DFT results

crystal & symmetry & system & functional & volume [Å³/atom] & experiment \\
\hline
orthorhombic Ti₂LaLiO₆ & #47 & - & r2SCAN & 12 & - \\
monoclinic Si₂O₇B₂ & #5 & - & r2SCAN & 13 & - \\
rhombohedral UBa₃O₆ & #148 & - & r2SCAN & 19 & - \\
NaNbSe2 & R3m & - & r2SCAN & 20 & NaNbSe2 (P63/mmc): volume = 20.10 Å³/atom (diffraction) \\
hexagonal Be₃MgKF₉ & #174 & - & r2SCAN & 13 & - \\
tetragonal ZnCs₄SbCl₃ & #129 & - & r²SCAN+rVV10 & 39 & - \\
orthorhombic MgRb₂Se₂ & #72 & - & r²SCAN+rVV10 & 33 & - \\
cotunnite TiO₂ & - & no spin & r²SCAN+U & 9 & TiO2 (P42/mnm): volume = 10.41 Å³/atom (diffraction) \\
tetragonal Ga₂MgSc₂ & #127 & - & PBE & 20 & volume = 20.07 Å³/atom (293 K, diffraction) \\
cubic TlRbCl₂ & #227 & - & r2SCAN & 35 & - \\
tetragonal Mn₁₀K₃Ge₂As₅ & #99 & - & r2SCAN & 21 & - \\
orthorhombic GaPt₂UGe & #67 & - & r2SCAN & 19 & - \\
hexagonal BeNi₄La & #191 & - & r2SCAN & 13 & - \\
tetragonal NbTi₂La₂CsO₁₀ & #123 & - & PBE & 15 & - \\
pyrochlore Zr₂Nd₂O₇ & - & - & r2SCAN & 14 & volume = 13.86 Å³/atom (diffraction) \\
Ce2ScSi2 & P4/mbm & - & PBE & 23 & - \\